DFT results

cadmium telluride, -1% isotropic strain within the (110) plane by Stillinger-Weber (force field) -> volume 34.0 Å³ per atom [measured: unstrained CdTe (F-43m): volume = 34.01 Å³/atom (diffraction)]